Computed values

CsCl-type nickel monoaluminide, biaxially strained by -0.8% in the (111) plane | PET-OMat-S (machine-learned potential) (remark: without LO-TO splitting) | maximum zone-center phonon frequency (no LO-TO splitting) 306 cm-1
trigonal InGa$_{2}$B$_{3}$N$_{6}$ in P3m1 | LDA | theoretical band gap E$_{g}$ 0.7 eV
VSnSe$_{4}$, 2D form, +0.75% equibiaxial in-plane strain | optB86b-vdW | WF 5.7 eV
orthorhombic LaZn$_{2}$ in Imma, biaxially strained by +1.6% in the (001) plane | r²SCAN | mean density of states in a window of roughly ±0.2 eV centred on E$_{F}$ 0.764 states/eV per atom | strain energy 2.778 meV/atom | mean in-plane normal stress in the tension-positive convention 1.268 GPa
PbSnO$_{2}$, 2D form | HSE | theoretical lowest direct band-gap energy E$_{dir}$ 3.416 eV
Ti3Co3Ge2Si in P-6 | RPBE | formation energy from the elements -0.6 eV/atom
rhombohedral Mg$_{2}$SbBr in R-3m | MACE-MPA-0 (machine-learned potential) (remark: without LO-TO splitting) | maximum zone-center phonon frequency (no LO-TO splitting) 232 cm-1
HfVSe$_{4}$, 2D form | GGA-PBEsol | total magnetic moment per atom 0.2 μ_B/atom
orthorhombic La$_{2}$PdNiGa$_{4}$ in Amm2, under uniaxial strain of -0.5% in the [010] direction | revPBE | mean density of states in a window of roughly ±0.2 eV centred on E$_{F}$ 0.682 states/eV per atom | strain energy 0.146 meV/atom | stress along the uniaxial loading direction (positive for tension) -0.608 GPa
layered LiCoO2 in R-3m | PET-OMAD-S (machine-learned potential) | atomic volume 8 Å3/atom; vs observed: volume = 8.04 Å³/atom (298 K, diffraction)
orthorhombic iron(III) niobate in Cmmm, FM | WC | total magnetic moment per atom 0.8 μ_B/atom
γ-indium sulfide in P-3m1, biaxially strained by -2% in the (0001) plane | HSE06@PBE | theoretical band gap E$_{g}$ 1.3 eV; vs observed: In2S3 (γ, P-3m1): optical gap = 1.88 eV (300 K, As-doped, absorption)
tetragonal W$_{3}$MoO$_{12}$ in I4mm, P = 6 GPa | GGA-PBEsol (remark: doubtful) | hole effective mass (harmonic mean over directions) 1.623 m_e
ZrSi3O8 in C2/m | LDA (remark: doubtful: it includes the strain energy of another functional's geometry) | formation energy from the elements -3.2 eV/atom
tetragonal Mn$_{5}$Pt$_{3}$Ni$_{2}$ in P4/mmm | GGA-PBEsol | theoretical band gap E$_{g}$ 0.0 eV
Pt2AuCuAl12 in P3m1, at 20 GPa | rev-vdW-DF2 | theoretical band gap E$_{g}$ 0.0 eV